Calculated properties

DFT-LDA run on NaHS (space group P21/m), neutral H vacancy, 36-atom cell, from the pure elements (remark: doubtful: it includes the strain energy of another functional's geometry) finished: E_form = 1.85 eV
PET-OMAD-S (machine-learned potential) run on Cd5S2Se2Te (space group Imm2) (remark: without LO-TO splitting) finished: highest Γ-point phonon frequency = 272 cm⁻¹
DFT (PBE) run on Ti2ZrRuO8 (space group #71) finished: enthalpy of formation = -2.55 eV atom⁻¹
PBE+D3(BJ) run on CsRbGeF6 (space group #216) finished: shear sound speed (polycrystalline) = 1.346 km/s, θD^el = 166.6 K
PBE+D3(BJ) run on ZrCl4 (space group #13) finished: unit-cell parameter a = 6.326 angstrom, unit-cell parameter b = 7.407 angstrom, c lattice constant = 6.208 angstrom, theoretical density = 2.808 g/cc, ⟨dNN⟩ = 2.395 angstrom, conventional unit-cell parameter β = 108.7 ° [observed: a = 6.361, b = 7.407, c = 6.256 Å (X-ray diffraction, on the paper's own axes), density = 2.803 g/cm³ (monoclinic, 288 K)]
r2SCAN meta-GGA run on (110) c-BAs surface, 15.3 Å thick finished: calculated E_gap = 0.53 eV [observed: BAs (cubic, F-43m): band gap = 2.1 eV (single crystal, (110) face, approximate, interior of cleaved surface, p-type, possible tip-induced band bending, scanning tunnelling spectroscopy)]
DFT (PBE) run on Ge2N2O (space group #36) finished: unit-cell parameter a = 9.436 angstrom, unit-cell parameter b = 5.844 angstrom, c lattice constant = 5.182 angstrom, theoretical density = 4.399 g/cc, ⟨dNN⟩ = 1.806 angstrom, mean separation ⟨d⟩ between germanium and its 4 closest neighbors = 1.832 angstrom [observed: a = 9.312, b = 5.755, c = 5.105 Å (time-of-flight neutron diffraction, on the paper's own axes)]
GW (G0W0 from PBEsol) run on ordered In0.5Al0.5Sb (space group #115) finished: calculated E_gap = 0.79 eV
HSE06@PBE run on ordered Ge0.25Si0.75O2 (space group #65), neutral Ge-on-Si antisite defect (site 1 of 2), supercell of 24 atoms finished: calculated largest gap near EF = 5.796 eV, calculated HOMO-LUMO gap = 5.796 eV
HSE06 hybrid DFT run on ordered Sn3Mg0.5Zn0.5O4 (space group #1) finished: calculated E_gap = 1.58 eV
PW91 run on (11-20) O3-NaCoO2 surface (space group #166), 5.9 Å thick finished: ionization energy = 3.44 eV
DFT-LDA run on Janus PtSSe, free-standing 2D crystal, 2-layer-thick film finished: calculated E_gap = 0.28 eV
PET-MAD-S 1.6+D3(BJ) (machine-learned potential) run on cubic Li2S finished: enthalpy of formation = -1.60 eV atom⁻¹ [observed: formation enthalpy = -441 kJ/mol, or -1.52 eV/atom (298 K)]
revTPSS run on IrCo2Ni3Al6 (space group Fmmm) finished: density of states within about 0.4 eV of the Fermi energy = 0.435 states/eV per atom, spin polarisation in the vicinity of the Fermi level = -9.09 %, maximum spin magnetic moment on a single atom = 0.753 Bohr magnetons
DFT (PBE) run on ordered InTe0.5S0.5 (space group #31) (remark: without LO-TO splitting) finished: highest Γ-point phonon frequency = 292 cm⁻¹
r2SCAN meta-GGA run on GeSi5C5Sn (space group #146), P dopant on a Si site (site 2 of 3), on 1 of 10 sublattice sites (remark: doubtful) finished: cell spin magnetic moment = 0.125 Bohr magnetons, maximum spin magnetic moment on a single atom = 0.027 Bohr magnetons